First-principles data

Compound	Space group	Case	expt.	Method	Remark	Result
Sn6O5Se	#38	-	-	rev-vdW-DF2	-	mh* (harmonic average over directions) 0.358 m₀
Li2AuCl3	#164	-	-	DFT-PBEsol	-	mh* (harmonic average over directions) 1.168 m₀
SiC	P3m1	at 4.5 GPa	SiC (α, P63mc) at ambient pressure: electron mass 0.6 m_e (averaged effective mass)	RPBE	-	me* 0.35 m₀
ordered Ga0.5Al0.5As	#216	-	-	MACE-MPA-0 (machine-learned potential)	-	volume 23.5 Å3/atom
ordered CsSnCl1.5Br1.5	#115	+3.6% uniaxial strain parallel to [100]	-	DFT-PBE	-	c lattice constant 11.48 Å; mass per unit volume 3.559 g cm⁻³; average nearest-neighbor distance 3.115 Å; distance from cesium to the closest atom in its first coordination shell 3.982 Å; maximum distance from Cs to its first-shell neighbors 4.251 Å; average transverse strain -0.525 %
CdMg5Te6	#5	+2% uniaxial strain parallel to [010]	-	DFT-r2SCAN	-	mh* (harmonic average over directions) 0.472 m₀
TaAl2	#180	-	-	DFT-r2SCAN	-	electronic density of states near the Fermi level (within about 0.2 eV) 0.598 states/eV per atom
NaSbSe2	R-3m	-	-	SevenNet-l3i5+D3(BJ) (machine-learned potential)	-	stiffness matrix element C44 22.75 GPa; ν_VRH 0.290; vL (polycrystal) 3.668 km s⁻¹; polycrystalline transverse sound velocity 1.994 km s⁻¹; Debye temperature ΘD from the average sound velocity 226.8 K
cubic CaTiO3	Pm-3m	-	CaTiO3 (Pnma): volume 11.18 Å³/atom (298 K, diffraction)	DFT-PBEsol	-	volume 11.4 Å3/atom
Pb2SbVO6	#25	-	-	MACE-MPA-0 (machine-learned potential)	without LO-TO splitting	highest optical phonon frequency at Γ 819 cm⁻¹
ordered Si0.125Ge0.875	#215	under biaxial strain of +1.6% in the (111) plane, other dimensions fixed	-	Tersoff (force field)	without LO-TO splitting	highest optical phonon frequency at Γ 400 cm⁻¹
LaCu2In	Fm-3m	-4.5% uniaxial strain along [111], other dimensions held	-	WC	-	electronic density of states near the Fermi level (within about 0.2 eV) 0.355 states/eV per atom; average vF 5.218 10⁵ m/s; strain energy per atom 21.07 meV/atom; applied uniaxial stress (σ > 0 for tension) -8.360 GPa
Sr2CaMoO6	#225	-	-	GLLB-SC	-	me* 1.24 m₀
LaOBiSe2	#129	fixed LaOBiS2 cell	-	PBE+D3(BJ)	without LO-TO splitting	highest optical phonon frequency at Γ 475 cm⁻¹
CdZn2O3	#8	+3% uniaxial deformation along [100], cell otherwise fixed	-	DFT-PBEsol	-	average nearest-neighbor distance 2.020 Å; distance from zinc to the closest atom in its first coordination shell 1.965 Å; maximum distance from Zn to its first-shell neighbors 2.047 Å
Fe3Co3Pd2Ni4	#8	+3.6% uniaxial strain parallel to [100]	-	SevenNet-l3i5 (machine-learned potential)	-	volume 11.7 Å3/atom